According to HSE06 hybrid DFT, BiO(IO₃) (Pca2₁) has an a of 5.675 Å, a length of lattice vector b of 11.207 Å and a c of 5.755 Å. In the lab, it shows a = 5.658, b = 11.039, c = 5.748 Å (296 K, diffraction, on the paper's own axes).
According to r²SCAN+rVV10, Cr₅B₃ (I4/mcm) has a magnetization M of 0.00 Bohr magnetons per atom.
At the PET-OMAD, Reuss's bound at 300 K, on a structure that the potential relaxed and DFT didn't level, chalcopyrite CdGeAs2 (I-42d) shows a bulk modulus K of 57 GPa. In the lab, it shows a bulk modulus of 69.7 GPa.
According to r2SCAN meta-GGA, c-BN (using the r2SCAN-rVV10 relaxed structure) (remark: of the electrons alone, at long wavelengths) has an optical refractive index of 2.11 and an optical anisotropy Δn of 0.000. Experiment gives BN (F-43m) a refractive index of 2.1 (zinc blende, 300 K, infrared). Experiment gives BN (hexagonal layered (hBN), P63/mmc) a size of the birefringence of 0.9 (single crystal, at 250 nm, optically negative, imaging spectroscopic ellipsometry).
At the DFT (PBEsol) level, trirutile NiTa₂O₆ shows a high-frequency dielectric constant ε_∞ of 7.08.
At the r²SCANh level, alpha-quartz-type GaAsO4 (P3121) shows a calculated energy gap of 5.19 eV.
At the PBE0 level, YRh₂ (Fd3̄m) shows an a of 7.472 Å. Experiment gives it a = 7.459 Å (C15 Cu2Mg type).
According to revPBE, NaCl-type KI has a bulk modulus K of 8 GPa. As measured, it has a bulk modulus of 11.7 GPa (rocksalt, 293 K).